Calculated properties

At the DFT-PBEsol level, LiScPtSi in F4̄3m, no. 216 (+1% equibiaxial strain in (001)) shows a cell volume per atom of 14.6 Å^3/atom.
According to BEEF-vdW, LuHCl in R3̄m, no. 166 has a cell volume per atom of 18.1 Å^3/atom.
At the GFN1-xTB (tight binding) level, zirconium trisulfide in P2₁/m, no. 11 (-2.4% equibiaxial strain in (001)) (remark: doubtful: it relaxed to a cell whose proportions differ from the given one's by over 8%) shows a cell volume per atom of 18.5 Å^3/atom.
According to rVV10, TiMoReS₆ in Cm, no. 8 (at a pressure of 3 GPa) has a cell volume per atom of 17.6 Å^3/atom.
At the r2SCAN+rVV10 level, Na₂CdSnTe₄ in I4̄, no. 82 shows a cell volume per atom of 37.1 Å^3/atom.
According to DFT (LDA), Sr₃PbS in Pm3̄m, no. 221 has a cell volume per atom of 34.0 Å^3/atom.
According to DFT-r2SCAN, GaAl₃AsSb₃ in Amm2, no. 38 has a cell volume per atom of 27.7 Å^3/atom.
In experiments on unstrained Sn (I41/amd), the volume is 27.05 Å³/atom (diffraction). At the DFT-r2SCAN level, white tin (tin) (-0.5% [001] uniaxial strain) shows a cell volume per atom of 27.5 Å^3/atom.